First-principles data

SnPt2Se6 (P-3m1), +2% biaxial strain in the (0001) plane
functional: optB88-vdW
electronic DOS in a window of about ±0.2 eV centered on the Fermi energy: 0.136 states/eV per atom

AgO4I (I-42m), +2% biaxial strain in the (001) plane, other dimensions held
functional: LDA
theoretical smallest direct gap: 0.800 eV

ordered Sn0.5Ge0.25Si0.25 (Pmm2), (001) plane strained biaxially by +2%
functional: LDA
theoretical bandgap energy: 0.00 eV

Cd2TeSe (P-4m2), -4.5% biaxial strain in the (001) plane
functional: PBE
volume per atom: 31.5 Å3/atom

germanium oxide (P42/mnm), at the lattice parameters of TiO2
functional: PBE
theoretical smallest direct gap: 0.274 eV
lab value: unstrained GeO2 (rutile, P42/mnm): band gap = 4.68 eV (10 K, optical absorption)

BSb (P3m1)
functional: LDA
volume per atom: 17.2 Å3/atom

CsLiPb2Cl6 (P4/mmm), at 1.5 GPa
functional: PBE
ΔV/V0: -6.192 %

α-quartz silicon(IV) oxide (P3121)
functional: SevenNet-0 (machine-learned potential)
Debye characteristic temperature from elastic data: 570.3 K
lab value: Debye temperature = 567 K (from elastic constants, from Voigt-Reuss-Hill speeds of measured elastic constants)